orthorhombic IrPtGe2 (Pmn2_1), 12 GPa by r²SCAN -> volume per atom 15 Å³/atom
2H-GaAs, 2 GPa by GGA-PBEsol -> volume per atom 22 Å³/atom; vs experiment: GaAs (F-43m) at ambient pressure: volume 22.59 Å³/atom (diffraction)
tetragonal Pb2ZrSnO6 (I4mm), -0.5% equibiaxial strain in (001) by GGA-PBE -> volume per atom 14 Å³/atom
tetragonal NaSr2CBr (P4mm), uniaxial strain ∥ [100]: -0.75% by PET-MAD-S 1.6 (machine-learned potential) -> volume per atom 29 Å³/atom
hexagonal In2Ga (P-62m) by r²SCAN -> volume per atom 24 Å³/atom
trigonal MgZn2Te3 (P3m1) by MACE-MPA-0 (machine-learned potential) -> volume per atom 31 Å³/atom
rock-salt CsI, +3% equibiaxial strain in (001) by PBE+D3(BJ) -> volume per atom 60 Å³/atom; vs experiment: unstrained CsI (Pm-3m): volume 47.62 Å³/atom (diffraction)
rhombohedral PbCo3Mn4O12 (R-3) by PBE+U -> volume per atom 10 Å³/atom
trigonal Zr2MoN3 (P-3m1) by GGA-PBEsol -> volume per atom 11 Å³/atom
trigonal TaNb3N4 (P3m1) by GGA-PBE -> volume per atom 13 Å³/atom
TaVO5 (Pmc21) by PW91 -> volume per atom 16 Å³/atom; vs experiment: TaVO5 (Pnma): volume 16.19 Å³/atom (diffraction)
GaInPSb (R3m), +1.6% uniaxial strain along [0001] by revPBE+D3 -> volume per atom 28 Å³/atom
rhombohedral AlInN2 (R-3m) by TPSS -> volume per atom 11 Å³/atom
monoclinic GeSiN2O (Cc), -3% equibiaxial strain in (001) by GGA-PBE -> volume per atom 12 Å³/atom
rhombohedral Sc2InGaO6 (R3), uniaxial strain ∥ [1-100]: +1.5% by r²SCAN -> volume per atom 11 Å³/atom
monoclinic BiSbS3 (C2), +3% equibiaxial strain in (001) by GGA-PBEsol -> volume per atom 26 Å³/atom
LaYO3 (Cm) by PET-OMat-S (machine-learned potential) -> volume per atom 16 Å³/atom
monoclinic Pt2SSe3 (Cm), +0.8% equibiaxial strain in (100) by LDA -> volume per atom 19 Å³/atom
chalcopyrite CdSiAs2 (I-42d) by PET-OMat-S+D3(BJ) (machine-learned potential) -> volume per atom 24 Å³/atom
Zr2CoNiSi4 (Pm), +1.5% biaxial strain in the (001) plane by GGA-PBEsol -> volume per atom 15 Å³/atom
HgSnS2 (P-6m2) by rev-vdW-DF2 -> volume per atom 32 Å³/atom
monoclinic NbTi3O8 (C2/m) by GGA-PBEsol -> volume per atom 11 Å³/atom
cubic ZrO2 (Fm-3m) by r²SCAN -> volume per atom 11 Å³/atom; vs experiment: volume 10.99 Å³/atom (diffraction)
trigonal AuCoAs2 (P-3m1) by PET-MAD-S 1.6 (machine-learned potential) -> volume per atom 17 Å³/atom
trigonal SiSn (P3m1), -1.5% equibiaxial strain in (0001) by GGA-PBE -> volume per atom 27 Å³/atom
orthorhombic In2AlN3 (Immm) by LDA -> volume per atom 11 Å³/atom
defect chalcopyrite ZnGa2S4 (I-4) by PET-MAD-S 1.6 (machine-learned potential) -> volume per atom 21 Å³/atom
rhombohedral Co4GeSi3 (R3), 5 GPa by PBE+rVV10L -> volume per atom 11 Å³/atom
orthorhombic NbAsF (Cmmm) by PET-MAD-S 1.6 (machine-learned potential) -> volume per atom 17 Å³/atom
hexagonal Mo3AlC2 (P6_3/mmc) by GGA-PBEsol -> volume per atom 12 Å³/atom
zircon-type TmVO4, uniaxial strain ∥ [110]: -1% by GGA-PBE -> volume per atom 13 Å³/atom; vs experiment: unstrained TmVO4 (I41/amd): volume 12.66 Å³/atom (diffraction)
orthorhombic In2PAs (Pmn2_1) by rev-vdW-DF2 -> volume per atom 28 Å³/atom